Formula	Space group	System	Theory	Remark	Result	experiment
TaSn₂Sb₃O₁₂	P1, triclinic	-	HSEsol	-	theoretical band gap 1.25 eV	-
Y4GaN5	C2/m	-	HSE06	-	theoretical smallest direct gap 2.172 eV	-
HfMnN₂	P3m1, trigonal	at the lattice parameters of ZnHfN₂	HSE06	without LO-TO splitting	top optical phonon 727 cm-1	-
Hf3TaPd2Si4	Cm	-	HSE06	-	theoretical band gap 0.00 eV	-
AuCuRhSc	Pmmm, orthorhombic	at the lattice parameters of ScRhPtAu	r2SCAN	-	density of states within about 0.2 eV of the Fermi level 0.195 states/eV per atom; mean Fermi velocity 5.673 10⁵ m/s; Drude plasma energy (mean over directions) 3.497 eV; resistivity times mean free path, ρλ (mean over directions) 29.01 10⁻¹⁶ Ω m²	-
A15 V₃Ge	Pm3̄n, cubic	-	rVV10	-	density of states within about 0.2 eV of the Fermi level 1.586 states/eV per atom	-
Al₂Zn₂MgSr	P3̄m1, trigonal	-	MS2	-	density of states within about 0.2 eV of the Fermi level 0.399 states/eV per atom	-
KHI2	C2/c	-	rVV10	-	transverse speed of sound in a polycrystal 0.974 km/s; elastic Debye temperature 97.92 K	-
magnesium tin nitride	I4̄2d, tetragonal	-	HSE06	-	theoretical smallest direct gap 2.224 eV; hole mass (harmonic mean over directions) 0.463 m_e	MgSnN2 (alloy, Fm-3m): band gap 2.3 eV
PtCo2NiGe2	Pmm2	-	HSE06	doubtful: the cell isn't fully relaxed	theoretical band gap 0.00 eV	-
Ta₂TiC₃	C2/m, monoclinic	-	r2SCAN	-	volume 10.8 Å³/atom	-
ZnZr₃	Pm3̄m, cubic	-	WC	-	density of states within about 0.2 eV of the Fermi level 0.902 states/eV per atom	-
GaAl₄Pt	P4/mmm, tetragonal	-	PET-OMat-S (machine-learned potential)	without LO-TO splitting	top optical phonon 327 cm-1	-
Hg₂CdMg₃Se₂Te₄	P1, triclinic	-	LDA	doubtful: it includes the strain energy of another functional's geometry	energy of mixing from Cd2HgSeTe2 and Mg2HgSeTe2 in the Cm structure -4.020 meV/atom	-
LiCa₂SrN	P4/mmm, tetragonal	-	PBEsol	-	lowest optical phonon at the zone centre (negative if imaginary) 109.7 cm⁻¹; resistivity from phonons at 300 K (in the basal plane) 25.21 μΩ cm; resistivity from phonons at 300 K (along c) 22.87 μΩ cm; electron-phonon coupling constant λ 0.226; electrons' mean free path at 300 K 7.700 nm	-
barium metaniobate	P4/mmm, tetragonal	-	PBEsol	doubtful	hole mass (harmonic mean over directions) 1.296 m_e	-